DFT results

Calculations on an isolated sheet of tetragonal bismuth(III) oxyiodide (thickness of 3 layers) with HSE06@PBE yield a calculated minimum direct band gap of 2.672 eV. Experiment gives bulk BiOI (P4/nmm) a smallest direct gap of 1.94 eV (298 K, optical absorption).
With PW91, we obtain for VCoNiSi₃ (space group R3m) (remark: doubtful) a me* of 3.00 m_e.
With PBEsol, we obtain for a (100)-oriented surface of TiNbO₄ (space group Imm2) (7.8-Å-thick slab) a surface energy γ of 0.58 J/m².
Calculations on a (100)-cut slab of CoCuAl (thickness ≈ 7 Å, Sn substituted for the outermost Al) with PBEsol yield a work function of 4.46 eV.
With PBEsol+D3(BJ), we obtain for a (100)-oriented surface of ordered In₀.₈Ga₀.₂P (space group Imm2) (8.2-Å-thick slab) (remark: doubtful: it includes the strain energy of another functional's geometry) a surface energy γ of 0.96 J/m².
Calculations on RbInS2 (space group I-42d) with MACE-MPA-0 (machine-learned potential) yield an average volume per atom of 31.7 Å³/atom. Experimentally, RbInS2 (C2/c) has a volume of 29.33 Å³/atom (diffraction).
With PBE, we obtain for beta1-NiZn a N(E) within ~0.2 eV of EF of 0.310 states/eV per atom and an average electron speed at the Fermi level of 7.273 10⁵ m/s.
Calculations on NiIn₂ (space group I4/mcm) with PET-OMat-S (machine-learned potential) yield an average volume per atom of 19.0 Å³/atom.
Calculations on the (010) surface of Pt3S2Se4 (space group Cm) (5.6 Å film) with PBE (remark: doubtful) yield a N(E) within ~0.2 eV of EF of 0.340 states/eV per atom.
With PBE+D3(BJ), we obtain for Li₃AuH₄O₄ (space group Cm) a ΔHf of -1.30 eV/atom.
Calculations on an isolated sheet of ordered Hf₀.₅Zr₀.₅PtSe₄ with PBE yield a ΔHf of -0.81 eV/atom.
Calculations on neutral V_Ir (site 4 of 6) in Ti₅MoIr₆ (space group Pm) (24-site supercell) with PBEsol yield a N(E) within ~0.4 eV of EF of 0.733 states/eV per atom.
With LDA, we obtain for Si_As (next to 6 Hf and 3 Ru) in ordered HfRuAs₀.₅P₀.₅ (space group P-6) (1/6 substitution) an a-axis length of 6.374 Å, a unit-cell edge length c of 7.654 Å, an average of the 9 shortest interatomic distances from the doping site of 2.621 Å and an atomic volume change ΔΩ/Ω0 of -0.198 %.
Calculations on P substituting for S (next to 2 Sn and 1 Ti) in TiSn3S8 (space group R-3m) (1 in 16) with LDA yield a calculated electronic gap between occupied and empty levels of 0.000 eV.
Calculations on Ni_Zn (site 1 of 3) in CdZn₅O₆ (space group Pmm2) (1/10 substitution) with PBE yield a total magnetic moment per cell of 2.063 Bohr magnetons and a maximum spin magnetic moment on a single atom of 1.564 Bohr magnetons.
With PBE, we obtain for a (11-20)-oriented surface of PbCdSeTe (space group R3m) (6.4-Å-thick slab) an electron affinity (EA) of 3.27 eV.
With PBE, we obtain for MnFeCo6 (space group Pmm2) (remark: doubtful) an a-axis length of 2.494 Å, a unit-cell edge length b of 4.020 Å and a unit-cell edge length c of 8.684 Å.
Calculations on a (11-20)-oriented surface of ordered GaAs₀.₅Sb₀.₅ (space group P3m1) (6.3-Å-thick slab) with PBE yield an ionization potential of 5.00 eV.
Calculations on titanium orthosilicate (space group Cmmm) with rigid-ion Morse (force field) yield an average volume per atom of 9.4 Å³/atom.
With PBE, we obtain for Sn_Al in BaAlGe (space group P-6m2) (+2.25% biaxial strain in the (0001) plane (indexed on the ordered cell), 1 in 8) an a-axis length of 4.482 Å, a unit-cell edge length c of 5.117 Å, an average of the 3 shortest interatomic distances from the doping site of 2.745 Å and an atomic volume change ΔΩ/Ω0 of 0.163 %.
Calculations on As substituting for S (3-fold site) in Sb2S3 (space group R-3m) (1 in 21) with PET-MAD-S 1.6 (machine-learned potential) (remark: doubtful: it includes the strain energy of another functional's geometry) yield a substitution energy E_sub of 0.71 eV.
Calculations on a (100)-oriented surface of PtAu₅ (space group C2/m) (7.1-Å-thick slab) with PBE yield a work function of 5.26 eV.
Calculations on a (111)-oriented surface of fcc elemental rhodium (6.6-Å-thick slab) with rev-vdW-DF2 yield a N(E) within ~0.2 eV of EF of 1.725 states/eV per atom.
With PBEsol, we obtain for neutral V_O (site 2 of 4) in ordered Hf₀.₅Ti₀.₅O₂ (space group C2/m) (36-site supercell) a mean outward relaxation of the nearest neighbours around the defect of -0.019 Å and a max. displacement of host atoms of 0.171 Å.
With PBEsol, we obtain for a neutral Mg vacancy (site 2 of 3) in Mg6ZnO7 (space group C2/m) (42-atom cell) a mean outward relaxation of the nearest neighbours around the defect of 0.132 Å and a max. displacement of host atoms of 0.174 Å.
Calculations on yttrium zirconate pyrochlore with HSE06@PBE yield a calculated bandgap energy of 4.60 eV.
Calculations on a (001)-oriented surface of B20 manganese silicide (space group P2₁3) (9.0-Å-thick slab) with PBEsol yield a net magnetic moment μ of 0.78 Bohr magnetons per atom.
With PBEsol, we obtain for a neutral In-on-Zn antisite in ZnIn2Se4 (space group I-4) (under -1% of biaxial strain in the (001) plane, 35-atom cell, from the pure elements) (remark: doubtful) a formation enthalpy of 1.00 eV.
Calculations on Ca₉Sn₂GeO₃ (space group P-3m1) with SevenNet-l3i5 (machine-learned potential) yield a ΔHf of -1.61 eV/atom.
Calculations on neutral V_Mg in ordered Mg₀.₅Zn₀.₅O (space group Pmn2₁) (biaxial ε∥ = +0.8% in (001) ({0001} in hexagonal indices), 32 atoms/cell) with PBE yield a total magnetic moment per cell of 2 Bohr magnetons and a maximum spin magnetic moment on a single atom of 0.316 Bohr magnetons.
Calculations on the (11-20) surface of Zn5S3Se2 (space group R3m) (7.7 Å film) with PBEsol yield a mean nearest-neighbour distance of 2.302 Å, a height difference between the highest and lowest nuclei in the film of 6.507 Å and a min. internuclear distance of 2.237 Å.
Calculations on La₃Mg (space group Pm-3m) with PBEsol yield a N(E) within ~0.2 eV of EF of 1.282 states/eV per atom.